Computed values

AuZnAl (F-43m) by r2SCAN => incompressibility 106 GPa
Cr3Si-type Nb3Pt by r2SCAN => magnetic moment per atom 0.00 μB per atom
Rh4GeSbAs2 (No. 6) by r2SCAN+rVV10 => average volume per atom 16.1 Å³/atom
RbBa2Sr2Ca2H5S4 (C2/m) by r2SCAN => crystal density 3.31 g/cc, signed distance to the hull of all other phases (positive above) 36 meV/atom, atomization energy per atom 3.72 eV/atom
MnHfO3 (No. 148) by r2SCAN => modulus of rigidity 55 GPa, modulus of elasticity in tension 148 GPa
SrO2 (strontium peroxide) (No. 139) by r2SCAN+rVV10 => average volume per atom 13.7 Å³/atom [observed: volume = 13.76 Å³/atom (diffraction)]
Nb2VO3 (P4/mmm) by r2SCAN => crystal density 6.64 g/cc, signed distance to the hull of all other phases (positive above) 39 meV/atom, atomization energy per atom 6.54 eV/atom, Fermi-level density of states 0.41 per eV per atom
Zn8Be8Ge15WN32 (No. 81) by B3LYP (remark: the magnetic order is undecided) => maximum local moment m_max 0.75 Bohr magnetons, net magnetization 0.03 T